## V2S5 (I4/mmm)
PET-OMat-S (machine-learned potential) results
volume: 29.6 Å³ per atom

## Pt2HgTe3 (P-3m1), (0001) plane strained biaxially by -1%
DFT (r2SCAN) results
strain normal to the (0001) plane: 1.101 %

## Ni3AgIn6 (P3m1), -1.2% biaxial strain in the (11-20) plane
DFT (PBE) results
density of states within about 0.2 eV of the Fermi level: 0.255 states/eV per atom

## Zr2NCl (P-6m2), +2.4% (0001) biaxial strain, out-of-plane dimension fixed
DFT (PBE) results
mean distance to the nearest neighbour: 2.472 Å
shortest distance from Zr to its first shell of neighbours: 2.365 Å
longest distance from Zr to its first shell of neighbours: 2.365 Å

## delta2-molybdenum mononitride, (10-10) plane strained biaxially by -2.4%
DFT (PBEsol) results
calculated band gap: 0.00 eV
measured: unstrained MoN (P63mc): band gap = 0 eV (a metal, no gap)

## ZrTi3N4 (Cmmm), +0.8% biaxial strain in the (001) plane
DFT (r2SCAN) results
lattice constant a: 6.183 Å
lattice constant b: 8.740 Å
lattice constant c: 3.055 Å
density: 5.850 g/cm³
mean distance to the nearest neighbour: 2.152 Å
shortest distance from Ti to its first shell of neighbours: 2.122 Å

## zincblende Si0.5Ge0.5, (110) plane strained biaxially by +2.4%
Tersoff (force field) results
energy relative to the unstrained cell: 13.87 meV/atom
mean in-plane stress, positive in tension: 4.188 GPa

## AlB3N4 (Imm2)
GFN1-xTB (tight binding) results
remark: doubtful: it relaxed to a cell whose proportions differ from the given one's by over 8%
hole mass (harmonic mean over directions): 1.358 m_e

## Fe2Co2PtAu3 (P4mm)
DFT (PBE) results
density: 14.41 g/cm³
mean distance to the nearest neighbour: 2.592 Å
lattice constant a: 3.912 Å
lattice constant c: 7.647 Å
mean distance from the Au site to its 12 nearest neighbours: 2.837 Å

## ordered W0.75Mo0.25C (Amm2), +2.25% uniaxial deformation along [100], cell otherwise fixed
LAK results
calculated band gap: 0.00 eV

## ordered Sn0.5Ge0.5 (F-43m)
DFT (PBEsol) results
volume: 28.6 Å³ per atom

## titanium dioxide (Fd-3m), (001) plane strained biaxially by -1.5%
DFT (PBE) results
remark: without LO-TO splitting
highest zone-center phonon: 979 cm⁻¹
measured: unstrained TiO2 (rutile, P42/mnm): highest zone-centre phonon = 826 cm⁻¹ (Raman)